Calculated properties

As measured, unstrained CdAs2 (I4122) has a band gap of 0.99 eV (300 K, optical absorption). According to DFT-r2SCAN, CdAs2 (cadmium diarsenide) in I4122 (-2.4% uniaxial strain along [110]) has a calculated band gap of 0.48 eV.
At the DFT-r2SCAN level, Na2MgGeTe4 in I-42m shows a volume of 30.1 Å³ per atom.
According to DFT-r2SCAN, Ti2GaGe3 in Amm2 (+2.4% biaxial strain in the (001) plane, other dimensions held) (remark: without LO-TO splitting) has a top optical phonon of 268 cm⁻¹.
According to DFT-PBEsol, Hf2ZrTiN4 in Pmmm has a calculated band gap of 0.00 eV.
According to GFN1-xTB (tight binding), Cu3AgCl4 in I-42m (-0.8% biaxial strain in the (001) plane) has a lowest optical phonon at the zone centre (negative if imaginary) of 55.76 cm⁻¹.
According to DFT-r2SCAN, Rb2TaF4 in I4/mmm (on the lattice of Rb2VF4) has a density of states within about 0.4 eV of the Fermi level of 0.635 states/eV per atom and a highest zone-centre vibration of the computed cell of 558.4 cm⁻¹.
At the DFT-HSE06 level, Nb5Ge in Cmmm shows a volume of 17.3 Å³ per atom.
At the M08-SO level, Ba3SrNb2O9 in P-3m1 (+2.4% biaxial strain in the (0001) plane) shows a calculated smallest direct gap of 7.262 eV.